Calculated properties

1. TaMn4Ru (F-43m): BEEF-vdW (remark: without LO-TO splitting) highest Γ-point phonon frequency 307 cm^-1
2. orthorhombic KY2F7 (Cmmm): r2SCAN volume 17 Å^3/atom
3. monoclinic TaNb3CN (Cm), on the lattice of TaMo3CN: optB88-vdW average DOS within approximately ±0.2 eV of the Fermi level 0.648 states/eV per atom
4. tetragonal ordered In0.5Ga0.5N (P-4m2): MS2 (remark: doubtful: it includes the strain energy of another functional's geometry) excess enthalpy over a mechanical mixture of F-43m GaN and F-43m InN 37.46 meV per atom
5. monoclinic ZrTi3N4O2 (Cm): LDA calculated bandgap 0.4 eV
6. triclinic ordered ScTe0.5Se1.5 (P1): r2SCAN volume 26 Å^3/atom
7. TaSiC2 (Pmn21): MACE-MPA-0 (machine-learned potential) volume 12 Å^3/atom
8. hexagonal diamond Si (P6_3/mmc), -1.5% biaxial strain in the (10-10) plane: HLE17 calculated E_g^dir 1.562 eV [measured: unstrained Si (Fd-3m): smallest direct gap 3.34 eV (at zone centre)]
9. rhombohedral Ge4SSeTe2 (R3m), at 3 GPa: HSE06 calculated bandgap 0.5 eV
10. hexagonal BaZnBO3F (P-6), +2% biaxial strain in the (11-20) plane: PBEsol (remark: without LO-TO splitting) highest Γ-point phonon frequency 1232 cm^-1
11. monoclinic CsRb2InBr4 (P2/m), +3.6% uniaxial strain along [010], other dimensions held: HSE06 calculated E_g^dir 4.132 eV
12. tetragonal SrCuSF (P4/nmm): AM05 volume 17 Å^3/atom [measured: volume 16.94 Å³/atom (diffraction)]
13. monoclinic InGaAl2P2Sb2 (P2), -1.2% biaxial strain in the (001) plane: HSE06 calculated E_g^dir 0.991 eV, ΔE vs. the undeformed cell 2.429 meV per atom, average in-plane stress (σ_xx + σ_yy)/2 (tensile > 0) -1.271 GPa
14. hexagonal Sc3AlO (P6_3/mmc): HSE06 lowest optical phonon frequency at Γ (imaginary shown as negative) 106.7 cm^-1
15. rhombohedral Cd6ZnS7 (R3m): r²SCAN+rVV10 formation energy from the elements -0.8 eV per atom
16. monoclinic TaNb5N3 (Cm): optB88-vdW (remark: doubtful: it includes the strain energy of another functional's geometry) formation energy from the elements -1.1 eV per atom
17. cubic TlAt (Fm-3m): r2SCAN average high-frequency dielectric constant 6.379, mean long-wavelength refractive index 2.526, optical birefringence (extraordinary minus ordinary) 0.000
18. rhombohedral Pb3Sn2Se4Te (R3m): mBEEF (remark: doubtful: it includes the strain energy of another functional's geometry) formation energy from the elements -0.4 eV per atom
19. orthorhombic OsB2 (Pmmn), -2% biaxial strain in the (001) plane: PBEsol e-ph coupling constant 0.411, electron mean free path (EMFP) at 300 K 8.236 nm [measured: unstrained OsB2 (Pmmn): electron–phonon coupling constant 0.5 (by McMillan's formula, inverted McMillan formula)]
20. Cd5ZnTe3SSe2 (Cm): HSE06 excess enthalpy over a mechanical mixture of Cm Cd5ZnS4Se2 and Cm Cd5ZnTe4Se2 10.32 meV per atom
21. Cs2NaInBr4 (P2/m), on the lattice of Cs2NaInI4: HSE06 calculated bandgap 3.9 eV
22. Au2Ga2Te3Se (C2), -1.2% biaxial strain in the (001) plane: PBEsol volume 28 Å^3/atom
23. CuBiHfS4 (Imma): r2SCAN m_h* (harmonic average over directions) 0.624 mₑ
24. hexagonal NiGaO3 (P6_3/mmc), +1% biaxial strain in the (11-20) plane: PBEsol lowest optical phonon frequency at Γ (imaginary shown as negative) 85.24 cm^-1